{"compound": "aluminium", "method": "rSCAN", "density of states within about 0.2 eV of the Fermi level [states/eV per atom]": 0.364, "mean Fermi velocity [10⁵ m/s]": 15.20}
{"compound": "intermetallic Mn2CoPd", "space_group": "P4/mmm", "system": "ε_[001] = +2%, uniaxial", "method": "GGA-PBEsol", "mean Fermi velocity [10⁵ m/s]": 3.274, "spin polarisation near the Fermi level [%]": 47.90, "largest spin moment on one atom [μB]": 3.451, "energy relative to the unstrained cell [meV/atom]": 1.859, "uniaxial stress, positive in tension [GPa]": 2.318}
{"compound": "GaAgSeS", "space_group": "I212121", "method": "MACE-MPA-0 (machine-learned potential)", "formation energy [eV/atom]": -0.49}
{"compound": "BiAlPAs", "space_group": "Pmm2", "system": "at 1 GPa", "method": "GGA-PBEsol", "mean Fermi velocity [10⁵ m/s]": 5.587}
{"compound": "intermetallic Rb4Au7Sn2", "space_group": "R-3m", "system": "ε_[0001] = +0.75%, uniaxial", "method": "GGA-PBEsol", "density of states within about 0.4 eV of the Fermi level [states/eV per atom]": 0.250, "energy relative to the unstrained cell [meV/atom]": 0.181, "uniaxial stress, positive in tension [GPa]": 0.301}
{"compound": "intermetallic AuGaAl", "space_group": "F-43m", "method": "WC", "volume [Å³/atom]": 18.6}
{"compound": "SnPbSSe", "space_group": "P4/mmm", "system": "ε_[110] = +2%, uniaxial", "method": "DFT-LDA", "energy relative to the unstrained cell [meV/atom]": 4.436, "uniaxial stress, positive in tension [GPa]": 2.756}
{"compound": "rock-salt yttrium monotelluride", "method": "r2SCAN meta-GGA", "lattice constant a [Å]": 6.164, "density [g/cm³]": 6.139, "mean distance to the nearest neighbour [Å]": 3.082, "experimental value": "a = 6.093 Å"}
{"compound": "In", "space_group": "P63/mmc", "method": "PBE+SOC", "remark": "doubtful", "density of states within about 0.2 eV of the Fermi level [states/eV per atom]": 0.451, "mean Fermi velocity [10⁵ m/s]": 10.38}
{"compound": "scandium lutetium aluminum oxide ScLuAl2O6", "space_group": "Pmma", "method": "SevenNet-0 (machine-learned potential)", "lowest optical phonon at the zone centre (negative if imaginary) [cm⁻¹]": -169.7}
{"compound": "titanium", "space_group": "Im-3m", "method": "GGA-PBE", "density of states within about 0.2 eV of the Fermi level [states/eV per atom]": 2.316, "mean Fermi velocity [10⁵ m/s]": 2.972}
{"compound": "lead zirconium tin oxide Pb2ZrSnO6", "space_group": "I4mm", "system": "(001) in-plane biaxial strain of +0.5%", "method": "HSE03", "computed band gap [eV]": 3.48}